| compound | symmetry | system | measured | functional | remark | result |
|---|---|---|---|---|---|---|
| In4N3Sb | Pmm2 | cell parameters taken from In4N3As | - | r2SCAN+D3(BJ) | doubtful | density of states within about 0.2 eV of the Fermi energy 0.127 states/eV per atom |
| W2MoCrN4 | Cm | +0.75% biaxial strain in the (100) plane | - | DFT (PBE) | doubtful | density of states within about 0.2 eV of the Fermi energy 0.507 states/eV per atom; strain energy Es 2.020 meV atom⁻¹; mean in-plane stress σ∥ (positive = tensile) 4.705 GPa |
| PbO-type FeTe | - | - | ordered moment = 2 μB (for Fe, approximate value, slight excess Fe, neutron diffraction) | rev-vdW-DF2 | - | density of states within about 0.2 eV of the Fermi energy 0.710 states/eV per atom; average band velocity magnitude at EF 2.898 10⁵ m/s; spin polarisation near the Fermi level 14.42 %; largest on-site spin moment 1.972 μ_B |
| WSiC2 | I-42d | -1% biaxial strain parallel to (001) | - | r2SCAN meta-GGA | - | density of states within about 0.2 eV of the Fermi energy 0.601 states/eV per atom |
| SnTiSe4 | P2/m | - | - | rVV10 | - | density of states within about 0.2 eV of the Fermi energy 0.316 states/eV per atom |
| SnPdCuAg | R3m | at 6 GPa | - | r2SCAN meta-GGA | - | density of states within about 0.2 eV of the Fermi energy 0.302 states/eV per atom |
| NiAs-type TiSb | - | +1% axial strain in the [0001] direction | - | DFT (PBEsol) | - | density of states within about 0.2 eV of the Fermi energy 0.926 states/eV per atom; average band velocity magnitude at EF 2.516 10⁵ m/s; strain energy Es 0.394 meV atom⁻¹; uniaxial stress (tension positive) 0.681 GPa |
| Nb2O4Se | C2/m | at 6 GPa | - | DFT-LDA | - | density of states within about 0.2 eV of the Fermi energy 0.399 states/eV per atom |
| SnInNi | Amm2 | - | - | DFT (PBEsol) | doubtful | density of states within about 0.2 eV of the Fermi energy 0.510 states/eV per atom |
| CsCl-type AlFe | - | -0.8% biaxial strain parallel to (001) | unstrained AlFe (Pm-3m): ordered moment = 0 μB (for Fe) | DFT-LDA | - | density of states within about 0.2 eV of the Fermi energy 1.005 states/eV per atom; average band velocity magnitude at EF 3.353 10⁵ m/s; spin polarisation near the Fermi level -72.61 %; largest on-site spin moment 0.746 μ_B; strain energy Es 1.431 meV atom⁻¹; mean in-plane stress σ∥ (positive = tensile) -2.496 GPa |
| AlTa | P4/mmm | - | - | WC | - | density of states within about 0.2 eV of the Fermi energy 0.383 states/eV per atom; average band velocity magnitude at EF 6.039 10⁵ m/s; relative energy E_rel vs. the CuPt-type polymorph -168.0 meV atom⁻¹ |
| AlIr4Ti | F-43m | - | - | DFT (PBEsol) | - | density of states within about 0.2 eV of the Fermi energy 0.821 states/eV per atom |
| TiAl | P-6m2 | +1.6% biaxial strain in the (11-20) plane, other dimensions held | - | DFT-LDA | - | density of states within about 0.2 eV of the Fermi energy 1.304 states/eV per atom; average band velocity magnitude at EF 2.844 10⁵ m/s |
| B1 GeC | - | - | - | r2SCAN meta-GGA | - | density of states within about 0.2 eV of the Fermi energy 0.395 states/eV per atom; average band velocity magnitude at EF 7.152 10⁵ m/s |
| Mg3Sc | Pm-3m | cell parameters taken from ScIn3 | - | AM05 | - | density of states within about 0.2 eV of the Fermi energy 0.887 states/eV per atom; Hill shear modulus 17.54 GPa; E_Hill 46.96 GPa; elastic constant C11 51.54 GPa; elastic constant C12 47.13 GPa; elastic constant C44 48.38 GPa |
| Al3CuNi | P3m1 | at 10 GPa | - | rSCAN | - | density of states within about 0.2 eV of the Fermi energy 0.180 states/eV per atom |